DFT results

We ran r²SCAN+rVV10 on HgZr4S8 (R-3m) and found that its mean Bader effective charge QB of Hg is 0.11 e, its mean Bader effective charge QB of Zr is 2.18 e and its mean Bader effective charge QB of S is -1.10 e.

When C28H34Cl4Cu2N4O2 (P1) is calculated with r²SCAN+rVV10, the hole effective mass mh* at 23° to the [110] axis is 20 m0.

When Ti2V5Mo4 (C2/m) is calculated with r²SCAN, the Fermi-level DOS projected onto Ti 3d orbitals (per eV per Ti atom) is 1.08, the Fermi-level DOS projected onto V 3d orbitals (per eV per V atom) is 1.17 and the Fermi-level DOS projected onto Mo 4d orbitals (per eV per Mo atom) is 0.70.

When Ni2Pd4P3 (Amm2) is calculated with r²SCAN, the mean Bader effective charge QB of Ni is 0.25 e, the mean Bader effective charge QB of Pd is 0.03 e and the mean Bader effective charge QB of P is -0.20 e.

When AgGa14Al (P4/mmm) is calculated with r²SCAN, the compression modulus is 63 GPa.

In the lab, C5H9CdClN2S3 (P-1) shows a volume of 13.96 Å³/atom (293 K, diffraction). When C5H9CdClN2S3 (P-1) is calculated with r²SCAN+rVV10, the average volume per atom is 13.1 Å3/atom.

We ran r²SCAN on Zr6CBi (R-3) and found that its Zr-site Vzz is -9.28 ×10²¹ V/m², its (Vxx − Vyy)/Vzz at the Zr site is 0.94, its size of the Zr NMR quadrupolar coupling CQ is 39.5 MHz, its highest nuclear quadrupole resonance frequency of zirconium is 10.5 MHz, its C-site Vzz is 0.78 ×10²¹ V/m² and its (Vxx − Vyy)/Vzz at the C site is 0.00.

We ran r²SCAN+rVV10 on Y3In3TiSe8 (R-3m) and found that its heat of formation is -1.43 eV atom⁻¹.